Sn<sub>2</sub>ZrBa<sub>3</sub>O<sub>9</sub> in Cmmm by PBEsol -> average volume per atom 14 Å3/atom
GaInY<sub>2</sub>O<sub>6</sub> in P-6m2, at 2 GPa by HSEsol -> calculated band gap 3.9 eV
WNiO<sub>4</sub> in P2/c, +3% uniaxial strain along [100], other dimensions held by BLYP (remark: not the ground state) -> highest spin magnetic moment among all atomic sites 1.572 Bohr magnetons; vs experiment: WNiO4 (P2/c): ordered moment = 2.25 μB (for Ni, by neutron diffraction, on a single crystal)
Ti<sub>2</sub>CaS<sub>4</sub> in I4<sub>1</sub>/amd by PBEsol -> DOS near E<sub>F</sub> (about ±0.4 eV) 0.623 states/eV per atom, spin polarization near E<sub>F</sub> 49.25 %, highest spin magnetic moment among all atomic sites 0.564 Bohr magnetons, energy per atom referenced to the P2/m structure 126.4 meV atom⁻¹
Mg3Ga2N4 in C2/c by revTPSS -> calculated band gap 1.3 eV
ZB GaAs by r2SCAN -> calculated band gap 0.6 eV; vs experiment: band gap = 1.42 eV (cubic, direct)
Ti4C3N in Pm-3m by PBEsol -> length of lattice vector a 4.271 angstrom, volumetric mass density 5.149 g/cm^3, mean NN distance 2.135 angstrom
Pb<sub>3</sub>Sn<sub>2</sub>Si<sub>3</sub> in P3m1 by LDA -> DOS near E<sub>F</sub> (about ±0.2 eV) 0.425 states/eV per atom
Cd<sub>6</sub>S<sub>5</sub>Se in P3m1 by PET-MAD-S 1.6 (machine-learned potential) -> average volume per atom 26 Å3/atom
Tl-2201 (CuBa<sub>2</sub>Tl<sub>2</sub>O<sub>6</sub>) in I4/mmm by PBE -> length of lattice vector a 3.909 angstrom, unit-cell edge length c 23.86 angstrom, volumetric mass density 7.678 g/cm^3, mean NN distance 2.145 angstrom; vs experiment: a = 3.866, c = 23.225 Å, density = 8.06 g/cm³
GeSc2Te4, sheet by SCAN -> ionisation energy 5.5 eV
Pt<sub>2</sub>CoFe in Cmmm, +3% shear strain between [001] and [010] by EAM (force field) -> elastic strain energy 3.350 meV atom⁻¹, τ 2.786 GPa
SnTi<sub>2</sub>Sr<sub>3</sub>O<sub>9</sub> in P4/mmm, +1.5% biaxial strain in the (001) plane by PBE -> calculated minimum direct band gap 2.176 eV
TaVS5 in I4mm by PET-OMAD-S (machine-learned potential) (remark: without LO-TO splitting) -> highest-frequency Γ mode without LO–TO splitting 512 cm^-1
AlCoO3 in Pm-3m by SevenNet-l3i5 (machine-learned potential) -> isotropic shear modulus μ (Hill approximation) 47.82 GPa, Young's modulus (Voigt–Reuss–Hill average) 133.5 GPa, elastic stiffness constant C<sub>11</sub> 290.8 GPa, elastic stiffness constant C<sub>12</sub> 175.3 GPa, elastic stiffness constant C<sub>44</sub> 42.17 GPa, Poisson's ratio (Hill) 0.396
Sc2S3 in C2/m, +0.5% uniaxial strain along [010] by PBE -> average volume per atom 21 Å3/atom
Dion–Jacobson layered perovskite Nb<sub>2</sub>LaCsO<sub>7</sub> by MACE-MPA-0 (machine-learned potential) -> average volume per atom 16 Å3/atom; vs experiment: volume = 15.49 Å³/atom (296 K, diffraction)
Fe<sub>2</sub>BiTiO<sub>6</sub> in R3, -2.25% uniaxial strain along [11-20], other dimensions held by PBE (remark: doubtful: the cells may differ in a second way, such as a distortion that only some of them made, so their differences needn't come from the stated change) -> net magnetization 0.0 μB/atom
2H-PbI<sub>2</sub>, -2.4% biaxial strain in the (0001) plane by PBE+D3(BJ) -> out-of-plane strain ε<sub>⊥</sub> for the (0001) orientation 2.343 %
ZnPdMn<sub>2</sub> in P4/mmm by SevenNet-0 (machine-learned potential) -> isotropic shear modulus μ (Hill approximation) 25.77 GPa, Young's modulus (Voigt–Reuss–Hill average) 71.09 GPa
W2MoO9 in Cmmm by r2SCAN (remark: doubtful: it includes the strain energy of another functional's geometry) -> ΔE<sub>f</sub> -2.1 eV atom⁻¹
SnSe<sub>2</sub>, 2D sheet, +3% biaxial strain in its plane by SCAN -> elastic strain energy 18.37 meV atom⁻¹, average in-plane stress (tensile positive) 2.061 N/m
orthorhombic tridymite (SiO<sub>2</sub>) in C222<sub>1</sub> by non-SCC DFTB (tight binding) -> average volume per atom 14 Å3/atom; vs experiment: volume = 15.08 Å³/atom (diffraction)
Pb4SSeTe2 in R3m by PBEsol -> electron effective mass m* 0.66 m_e